First-principles data

Experiment gives BaZr0.5Sn0.5O3 (alloy, Pm-3m) a band gap of 4.2 eV (UV-vis diffuse reflectance at room temperature).
Task: estimate the DFT-HSE06 result for barium zirconium tin oxide (Ba2ZrSnO6) in Fm-3m, cubic.
Answer: calculated minimum vertical band gap 5.454 eV

Q: What does SCAN give for ordered KCl0.5Br0.5 in P4/mmm, tetragonal (pressure: 1.5 GPa)?
A: The me* is 0.40 m0.

Q: What does DFT (LDA) give for CuIn2Al3O8 in Cm (-1.5% biaxial strain in the (001) plane, other dimensions held)?
A: The avg. NN distance rNN is 1.857 Å, the minimum first-shell distance around O is 1.753 Å and the longest O bond length in the first coordination shell is 2.085 Å.

Task: estimate the DFT-PBEsol result for a nanosheet of MoS2 (molybdenum disulphide) (+2.4% in-plane biaxial strain).
Answer: conduction band minimum below the vacuum level 4.6 eV

Q: What does DFT-PBE give for lithium silver bromide (Li4AgBr5) in I4/mmm, tetragonal?
A: The average volume per atom is 22 Å3/atom.

Task: estimate the PET-OMat-S (machine-learned potential) result for ordered Hf0.5Ti0.5WSi2 in Pm, monoclinic.
Answer: frequency of the lowest Γ-point optical mode (negative values denote imaginary frequencies) 78.97 cm⁻¹

Task: estimate the DFT-PBEsol result for chalcopyrite zinc silicon arsenide (remark: doubtful).
Answer: me* 0.34 m0

Task: estimate the DFT-PBE result for MgMnTi2O6 in R3.
Answer: magnetization M 0.5 μB per atom

Task: estimate the DFT-PBE result for Ru3Ga intermetallic in P63/mmc, hexagonal.
Answer: formation energy from the elements 0.1 eV/atom

Q: What does DFT-PBEsol give for fluorite-type cobalt disilicide (-3% axial strain in the [111] direction)?
A: The frequency of the lowest Γ-point optical mode (negative values denote imaginary frequencies) is 344.5 cm⁻¹.

Task: estimate the DFT-PBEsol result for SnSi2C3 in Cm, monoclinic (ε_biax = +1.5% in the (001) plane).
Answer: me* 0.32 m0

Task: estimate the PET-OMat-S (machine-learned potential) result for copper tungsten nitride (CuWN2) in P63/mmc, hexagonal.
Answer: average volume per atom 10 Å3/atom